Computed values

PET-MAD-S 1.6 (machine-learned potential) predicts that GeSiCSn (Cm) ((001) biaxial strain, ε = -1.5%) has a mean atomic volume of 17.9 A^3/atom.

SevenNet-0 (machine-learned potential) gives rock-salt SrTe (Fm3̄m) ((001) biaxial strain, ε = +3%) a mean atomic volume of 39.8 A^3/atom.

CHGNet 0.3.0 (machine-learned potential) gives Ta₂TiC₃ (P3̄m1) (uniaxial [0001] strain of -3.6%) a mean atomic volume of 10.8 A^3/atom.

PET-MAD-S 1.6 (machine-learned potential) gives CuSn₄ (Ccce) ((010) biaxial strain, ε = -1.5%) (remark: doubtful) a mean atomic volume of 24.4 A^3/atom.

PET-MAD-S 1.6 (machine-learned potential) gives HgCuAs (P4/nmm) a mean atomic volume of 18.5 A^3/atom.

r²SCAN predicts that Bi4AsO4I (C2/m) has a mean atomic volume of 20.4 A^3/atom.

Experiment gives unstrained TiH2 (I4/mmm) a volume of 7.25 Å³/atom (diffraction). vdW-DF2 gives epsilon-TiH2 (I4/mmm) (+0.8% biaxial strain in the (001) plane) a mean atomic volume of 7.7 A^3/atom.

When unstrained GaAs (F-43m) is measured, the volume is 22.59 Å³/atom (diffraction). GFN1-xTB (tight binding) predicts that SC16 GaAs ((111) biaxial strain, ε = +1.5%) has a mean atomic volume of 22.5 A^3/atom.

LDA gives Nb₂W₃C₂N₃ (Pm) ((010) biaxial strain, ε = +3%) a mean atomic volume of 10.8 A^3/atom.

PBEsol predicts that IrCoSi₂ (Pmn2₁) has a mean atomic volume of 12.7 A^3/atom.

MACE-MPA-0 (machine-learned potential) predicts that Pb₄SSe₂Te (Cm) ((100) biaxial strain, ε = -1.5%) has a mean atomic volume of 30.3 A^3/atom.

In experiments on unstrained Mg2Pb (Fm-3m), the volume is 26.62 Å³/atom (diffraction). PBE predicts that Mg₂Pb (Fm3̄m) (uniaxial [110] strain of -1%) has a mean atomic volume of 27.7 A^3/atom.

PET-OMat-S (machine-learned potential) predicts that VSiCSn (P3m1) has a mean atomic volume of 17.8 A^3/atom.

CHGNet 0.3.0 (machine-learned potential) predicts that W₃MoO₁₂ (Cm) (at 2.5 gigapascals) has a mean atomic volume of 14.3 A^3/atom.

PBE+U predicts that CuFe₃O₂F₆ (P2₁/c) has a mean atomic volume of 11.9 A^3/atom.

r²SCAN gives Hg2SSe (R3m) a mean atomic volume of 27.9 A^3/atom.